Simulation summary

NbPb2CGe2 (P3m1) by DFT-PBE -> density 8.019 g/cm³, mean distance to the nearest neighbour 2.514 Å, lattice constant a 3.367 Å, lattice constant c 14.02 Å, mean distance from the Nb site to its first shell of neighbours 1.907 Å
Cd2 Co3 O5 (#119) by DFT-PBEsol -> density 6.266 g/cm³, mean distance to the nearest neighbour 1.997 Å, lattice constant a 3.309 Å, lattice constant c 23.31 Å, mean distance from the Co site to its 4 nearest neighbours 1.922 Å
MoSSe (P3m1) by PBE+D3(BJ) -> density 6.213 g/cm³, mean distance to the nearest neighbour 2.454 Å, lattice constant a 3.211 Å, lattice constant c 24.78 Å, mean distance from the Mo site to its 6 nearest neighbours 2.464 Å; vs experiment: MoSSe (P3m1): a = 3.25 Å (film, 1 layer, 13 K, STM height profile)
Cu2PbSiO4 (Pmmm) by PBE+D3(BJ) -> density 7.912 g/cm³, mean distance to the nearest neighbour 2.075 Å, lattice constant a 2.734 Å, lattice constant b 4.594 Å, lattice constant c 7.126 Å, mean distance from the Cu site to its 4 nearest neighbours 2.245 Å
Nb1 S4 Sc1 (#82) by DFT-PBEsol -> density 2.764 g/cm³, mean distance to the nearest neighbour 2.300 Å, lattice constant a 5.558 Å, lattice constant c 10.35 Å, mean distance from the Sc site to its 4 nearest neighbours 2.440 Å
ordered GaTa0.5Nb0.5N2 (#156), P3m1 ordering, 20% unlike pairs by DFT-PBE -> density 7.511 g/cm³, mean distance to the nearest neighbour 2.131 Å
CSi2 (C2/m) by DFT-PBE -> density 2.803 g/cm³, mean distance to the nearest neighbour 1.821 Å, lattice constant a 11.30 Å, lattice constant b 3.240 Å, lattice constant c 4.897 Å, β of the conventional cell 115.7 °
Se2 Zr1 (#194) by r2SCAN+D3(BJ) -> density 5.388 g/cm³, mean distance to the nearest neighbour 2.709 Å, lattice constant a 3.692 Å, lattice constant c 13.01 Å, shortest distance from Zr to another atom 2.709 Å; vs experiment: Se2 Zr1 (hexagonal, P-3m1): density = 5.48 g/cm³
Ba2MnHgS4 (P4/mmm), spins alternating (001) planes by DFT-PBE -> density 4.522 g/cm³, mean distance to the nearest neighbour 2.582 Å
Bi1 Li2 O6 Sb1 (#146) by DFT-PBEsol -> density 6.142 g/cm³, mean distance to the nearest neighbour 2.034 Å, lattice constant a 5.352 Å, lattice constant c 14.41 Å, mean distance from the Sb site to its 6 nearest neighbours 2.014 Å
TaNbN2 (Imm2) by DFT-r2SCAN -> density 11.56 g/cm³, mean distance to the nearest neighbour 2.227 Å, lattice constant a 2.946 Å, lattice constant b 5.766 Å, lattice constant c 5.103 Å, mean distance from the Nb site to its 6 nearest neighbours 2.231 Å
Mg3 O8 Sn5 (#99) by PBE+D3(BJ) -> density 4.792 g/cm³, mean distance to the nearest neighbour 2.135 Å, lattice constant a 3.914 Å, lattice constant c 17.97 Å, mean distance from the Mg site to its 4 nearest neighbours 1.975 Å
B20 CoSi (#198), under uniaxial strain of -1.5% in the [110] direction by DFT-PBEsol -> density 6.899 g/cm³, mean distance to the nearest neighbour 2.289 Å, shortest distance from Si to its first shell of neighbours 2.280 Å, longest distance from Si to its first shell of neighbours 2.723 Å; vs experiment: unstrained CoSi (P213): density = 6.582 g/cm³ (X-ray)
Cd6 S5 Te1 (#156) by DFT-PBEsol -> density 5.079 g/cm³, mean distance to the nearest neighbour 2.545 Å, lattice constant a 4.194 Å, lattice constant c 20.65 Å, mean distance from the Cd site to its 4 nearest neighbours 2.577 Å
Hf1 O6 Ti2 (#21) by DFT-PBE -> density 3.157 g/cm³, mean distance to the nearest neighbour 1.835 Å, lattice constant a 5.813 Å, lattice constant b 10.34 Å, lattice constant c 6.477 Å, mean distance from the Hf site to its 4 nearest neighbours 1.950 Å
Au1 Sn1 (#221) by DFT-PBEsol -> density 12.41 g/cm³, mean distance to the nearest neighbour 3.016 Å, lattice constant a 3.483 Å, shortest distance from Au to another atom 3.016 Å; vs experiment: Au1 Sn1 (δ, NiAs type, P63/mmc): density = 11.74 g/cm³
Au4 C3 (#166) by DFT-PBE -> density 13.09 g/cm³, mean distance to the nearest neighbour 2.118 Å, lattice constant a 3.296 Å, lattice constant c 33.34 Å, mean distance from the Au site to its first shell of neighbours 2.313 Å
ScYO3 (R-3) by DFT (LDA) -> density 4.844 g/cm³, mean distance to the nearest neighbour 2.083 Å, lattice constant a 5.470 Å, lattice constant c 14.44 Å, mean distance from the Y site to its 6 nearest neighbours 2.253 Å; vs experiment: ScYO3 (perovskite, Pnma): density = 4.931 g/cm³ (from unit-cell volume)
ordered Ta0.5Nb0.5P (#156) by DFT-PBE -> density 7.111 g/cm³, mean distance to the nearest neighbour 2.419 Å, lattice constant a 3.429 Å, lattice constant c 7.700 Å, mean distance from the P site to its 4 nearest neighbours 2.437 Å
Co1 Ru1 (#166) by DFT-PBE (remark: not the ground state) -> density 10.72 g/cm³, mean distance to the nearest neighbour 2.581 Å, lattice constant a 2.614 Å, lattice constant c 12.56 Å, mean distance from the Ru site to its 12 nearest neighbours 2.598 Å
In2SbAs (P-4m2) by DFT-PBE -> density 5.364 g/cm³, mean distance to the nearest neighbour 2.749 Å, lattice constant a 4.539 Å, lattice constant c 6.404 Å, mean distance from the Sb site to its 4 nearest neighbours 2.839 Å
Ge3 Hf1 Si2 (#8) by DFT-PBE -> density 5.966 g/cm³, mean distance to the nearest neighbour 2.454 Å, lattice constant a 6.559 Å, lattice constant b 10.67 Å, lattice constant c 7.602 Å, β of the conventional cell 108.8 °
ordered InP0.75As0.25 (#8) by DFT-PBE -> density 4.783 g/cm³, mean distance to the nearest neighbour 2.590 Å, lattice constant a 14.11 Å, lattice constant b 4.255 Å, lattice constant c 7.366 Å, β of the conventional cell 100.1 °
Ca1 Ni4 S8 (#166) by DFT-PBE (remark: not the ground state) -> density 3.359 g/cm³, mean distance to the nearest neighbour 2.328 Å, lattice constant a 6.791 Å, lattice constant c 19.73 Å, mean distance from the Ca site to its 6 nearest neighbours 2.840 Å
Ag3 O4 Sb1 (#218) by DFT-PBE -> density 6.619 g/cm³, mean distance to the nearest neighbour 2.101 Å, lattice constant a 6.346 Å, mean distance from the Sb site to its 4 nearest neighbours 1.929 Å
C1 Sn1 (#160) by DFT-PBEsol -> density 6.812 g/cm³, mean distance to the nearest neighbour 2.179 Å, lattice constant a 3.558 Å, lattice constant c 61.05 Å, mean distance from the Sn site to its 4 nearest neighbours 2.179 Å
Cu1 Mo1 O6 Zr1 (#102) by DFT-PBEsol -> density 5.601 g/cm³, mean distance to the nearest neighbour 1.942 Å, lattice constant a 4.760 Å, lattice constant c 9.073 Å, mean distance from the Mo site to its 6 nearest neighbours 1.922 Å
Ba1 O6 Pb1 Ti2 (#123) by DFT-PBEsol -> density 7.209 g/cm³, mean distance to the nearest neighbour 2.139 Å, lattice constant a 5.590 Å, lattice constant c 3.953 Å, mean distance from the Ba site to its 12 nearest neighbours 2.800 Å
Re1 S2 Se2 W1 (#160) by PBE+D3(BJ) -> density 8.880 g/cm³, mean distance to the nearest neighbour 2.443 Å, lattice constant a 3.190 Å, lattice constant c 37.70 Å, mean distance from the W site to its 6 nearest neighbours 2.468 Å
ordered PbTe0.5S0.5 (#115) by DFT-PBEsol -> density 5.978 g/cm³, mean distance to the nearest neighbour 2.896 Å, lattice constant a 4.922 Å, lattice constant c 6.582 Å, mean distance from the Pb site to its 4 nearest neighbours 2.968 Å
ordered PtS0.75Se0.75Te0.5 (#6) by PBE+D3(BJ) -> density 9.205 g/cm³, mean distance to the nearest neighbour 2.448 Å, lattice constant a 7.036 Å, lattice constant b 3.744 Å, lattice constant c 9.374 Å, β of the conventional cell 90.97 °
Cd1 O2 Pb1 (#123) by DFT-PBEsol -> density 9.624 g/cm³, mean distance to the nearest neighbour 2.471 Å, lattice constant a 3.503 Å, lattice constant c 4.943 Å, mean distance from the Pb site to its 6 nearest neighbours 2.475 Å